Calculated properties

Q: What does SevenNet-0 (machine-learned potential) give for W$_2$TaMo [P4mm, no. 99]?
A: The single-crystal elastic constant C11 is 281.4 GPa, the single-crystal elastic constant C12 is 218.3 GPa, the single-crystal elastic constant C13 is 190.8 GPa, the single-crystal elastic constant C33 is 253.3 GPa and the single-crystal elastic constant C44 is -1.06 GPa.

Task: estimate the PET-OMat-S (machine-learned potential) result for SnCuNi [P3m1, no. 156].
Answer: single-crystal elastic constant C11 86.48 GPa, single-crystal elastic constant C12 87.56 GPa, single-crystal elastic constant C13 94.28 GPa, single-crystal elastic constant C33 148.8 GPa and single-crystal elastic constant C44 15.70 GPa

Q: What does GGA-PBEsol give for ZrSiC2 [P3m1] (-4.5% biaxial strain in the (0001) plane)?
A: The single-crystal elastic constant C11 is 335.1 GPa, the single-crystal elastic constant C12 is 109.0 GPa, the single-crystal elastic constant C13 is 133.3 GPa, the single-crystal elastic constant C33 is 335.9 GPa, the single-crystal elastic constant C44 is -13.41 GPa and the strain energy E$_s$ is 41.95 meV/atom.

Q: What does PET-OMAD-S (machine-learned potential) give for bcc potassium metal (at 2 GPa)?
A: The single-crystal elastic constant C11 is 6.76 GPa, the single-crystal elastic constant C12 is 11.01 GPa and the single-crystal elastic constant C44 is -0.23 GPa.
Experiment gives K (Im-3m) at ambient pressure a C11 of 3.7 GPa (300 K) and a C44 of 1.88 GPa (single crystal). Experiment gives K (bcc, Im-3m) at ambient pressure a C12 of 3.1 GPa (298 K).

Task: estimate the PET-OMAD-S (machine-learned potential) result for bcc vanadium (at 3 GPa).
Answer: single-crystal elastic constant C11 225.7 GPa, single-crystal elastic constant C12 144.0 GPa and single-crystal elastic constant C44 -6.14 GPa
In the lab, V (Im-3m) at ambient pressure shows a C11 of 230.98 GPa (single crystal, 300 K, adiabatic). In the lab, V (bcc, Im-3m) at ambient pressure shows a C44 of 43.76 GPa (single crystal, 300 K). In the lab, V (cubic, Im-3m) at ambient pressure shows a C12 of 119 GPa (single crystal, 293 K).

Q: What does PET-OMAD-S (machine-learned potential) give for Sc$_2$BGe$_2$ [I4/mmm, no. 139]?
A: The single-crystal elastic constant C11 is 115.3 GPa, the single-crystal elastic constant C12 is 63.49 GPa, the single-crystal elastic constant C13 is -17.08 GPa, the single-crystal elastic constant C33 is 180.2 GPa and the single-crystal elastic constant C44 is -137.2 GPa.

Q: What does PET-OMat-S (machine-learned potential) give for AgNi$_2$Ge [Fm-3m, no. 225]?
A: The single-crystal elastic constant C11 is 142.1 GPa, the single-crystal elastic constant C12 is 144.6 GPa and the single-crystal elastic constant C44 is 1.55 GPa.

Task: estimate the GGA-PBEsol result for CuLaSe$_2$ [R-3m, no. 166].
Answer: single-crystal elastic constant C11 53.06 GPa, single-crystal elastic constant C12 28.90 GPa, single-crystal elastic constant C13 42.14 GPa, single-crystal elastic constant C33 108.1 GPa and single-crystal elastic constant C44 -1.51 GPa

Q: What does SevenNet-0 (machine-learned potential) give for VHfGe$_2$ [P4/mmm, no. 123] (remark: not the ground state)?
A: The single-crystal elastic constant C11 is 149.3 GPa, the single-crystal elastic constant C12 is 157.6 GPa, the single-crystal elastic constant C13 is 12.89 GPa, the single-crystal elastic constant C33 is 309.5 GPa and the single-crystal elastic constant C44 is -13.03 GPa.

Task: estimate the GGA-PBEsol result for Ta3Ni [Pm-3m] (remark: doubtful: the cell is unstable against strain in DFT).
Answer: single-crystal elastic constant C11 143.2 GPa, single-crystal elastic constant C12 239.8 GPa and single-crystal elastic constant C44 59.44 GPa

Task: estimate the GGA-PBEsol result for tetragonal PTO (at 20 GPa).
Answer: single-crystal elastic constant C11 454.9 GPa, single-crystal elastic constant C12 177.5 GPa, single-crystal elastic constant C13 182.0 GPa and single-crystal elastic constant C33 362.9 GPa
Measurements on PbTiO3 (P4mm) at ambient pressure find a C33 of 60 GPa (single crystal, Brillouin scattering). Measurements on PbTiO3 (perovskite, P4mm) at ambient pressure find a C11 of 235 GPa (300 K, Brillouin scattering). Measurements on PbTiO3 (tetragonal, P4mm) at ambient pressure find a C12 of 90 GPa and a C13 of 70 GPa.

Q: What does GGA-PBEsol give for NiLiBC [P4/nmm, no. 129] (remark: doubtful: the cell is unstable against strain in DFT)?
A: The single-crystal elastic constant C11 is 56.67 GPa, the single-crystal elastic constant C12 is 116.3 GPa, the single-crystal elastic constant C13 is 69.00 GPa, the single-crystal elastic constant C33 is 79.37 GPa and the single-crystal elastic constant C44 is -72.31 GPa.

Q: What does GGA-PBEsol give for TiMoCu2 [P4mm] (remark: doubtful: the cell is unstable against strain in DFT)?
A: The single-crystal elastic constant C11 is 148.6 GPa, the single-crystal elastic constant C12 is 240.5 GPa, the single-crystal elastic constant C13 is 132.1 GPa, the single-crystal elastic constant C33 is 290.3 GPa and the single-crystal elastic constant C44 is 59.98 GPa.